Computed values

Measurements on bulk Fe (Im-3m) find a band gap of 0 eV (a metal, no gap). Within DFT-r2SCAN, the (001) surface of Fe in Fm-3m (8.5 Å film) (remark: doubtful) is found to have a calculated VBM–CBM gap of 0.00 eV.
Experiment gives bulk MgTe (phase not stated) a band gap of 3.6 eV. the (10-10) NiAs-type magnesium telluride surface (d_slab = 18.1 Å) was studied in DFT-PBEsol, where its calculated VBM–CBM gap equals 1.17 eV.
Within DFT-PBEsol, triclinic GaAl5N3P3 in P1 is found to have a calculated VBM–CBM gap of 0.34 eV.
The (11-20) surface of InGaNAs in R3m (3.8 Å film) was studied in DFT-r2SCAN, where its calculated VBM–CBM gap equals 2.04 eV.
An isolated sheet of rhombohedral InGaS2 in R3m (4-layer-thick film) was studied in HSE06@PBE, where its calculated VBM–CBM gap equals 1.67 eV.
Within rVV10, an isolated sheet of rhombohedral GeSb2S2Te2 in R3m (2-layer-thick film) is found to have a calculated VBM–CBM gap of 0.00 eV.
Within DFT-PBE, monoclinic Mg2AlInP2O10 in P21 is found to have a calculated VBM–CBM gap of 3.84 eV.
the (11-20) trigonal MgCdS2 surface in P3m1 (d_slab = 4.1 Å) was studied in DFT-HSE06, where its calculated VBM–CBM gap equals 3.93 eV.
Measurements on bulk VC0.5 (alloy, orthorhombic, Pbcn) find a band gap of 0 eV (a metal, no gap). Within DFT (LDA), the (010) alpha-CV2 surface (d_slab = 8.5 Å) is found to have a calculated VBM–CBM gap of 0.00 eV.
the (001) orthorhombic Hf2TaC3 surface in Immm (d_slab = 14.5 Å) was studied in rev-vdW-DF2, where its calculated VBM–CBM gap equals 0.00 eV.
Experiment gives bulk GeO2 (rutile, P42/mnm) a band gap of 4.68 eV (10 K, optical absorption). A (100)-oriented surface of argutite (germanium oxide) (d_slab = 8.9 Å) was studied in PBE+D3(BJ), where its calculated VBM–CBM gap equals 2.27 eV.
In experiments on BiI3 (6-layer polytype, R-3), the band gap is 2.8 eV (film, 1 layer, scanning tunnelling spectroscopy). Within HSE06@PBE, an isolated sheet of rhombohedral bismuth(III) iodide in R-3 (1L) (remark: doubtful: the k-points may have missed a band edge, or a crossing of bands) is found to have a calculated VBM–CBM gap of 3.29 eV.
the (110) rock-salt hafnium(IV) carbide surface in Fm-3m (d_slab = 6.5 Å) was studied in LDA (VWN), where its calculated VBM–CBM gap equals 0.00 eV.
orthorhombic Sn2TiSiO8 in Immm was studied in RPBE, where its calculated VBM–CBM gap equals 1.79 eV.
monoclinic BiSbSeTe2 in P2/m was studied in WC (remark: doubtful: the gap is so narrow that the bands may be crossed or inverted), where its calculated VBM–CBM gap equals 0.07 eV.
Within HSE06@PBE, La2OSeS in Pmn21 is found to have a calculated VBM–CBM gap of 2.99 eV.
the (110) orthorhombic SrAg2 surface in Imma (d_slab = 6.2 Å) was studied in PBE+D3(BJ), where its calculated VBM–CBM gap equals 0.00 eV.
Within HSE06@PBE, the (001) surface of GeSi2 in C2/m (3.8 Å film, hydrogen-capped) is found to have a calculated VBM–CBM gap of 2.71 eV.
monoclinic Ga2Al3P3As2 in Cm was studied in HSE06@PBE, where its calculated VBM–CBM gap equals 2.11 eV.
Within HSE06@PBE, GaAlN2 in P3m1 is found to have a calculated VBM–CBM gap of 4.24 eV.
Li2TaNbO6 in R3 was studied in DFT-PBEsol, where its calculated VBM–CBM gap equals 4.11 eV.
monoclinic Ir4PdPtNi2Si8 in Cm was studied in LAK, where its calculated VBM–CBM gap equals 0.00 eV.
Experiment gives bulk HfSe2 (1T octahedral layered, P-3m1) a band gap of 1.13 eV. An isolated sheet of 1T-hafnium(IV) selenide (2-layer-thick film) was studied in HSE06@PBE, where its calculated VBM–CBM gap equals 1.19 eV.
the (11-20) trigonal GaVGe2 surface in P3m1 (d_slab = 4.1 Å) was studied in DFT-PBEsol, where its calculated VBM–CBM gap equals 0.00 eV.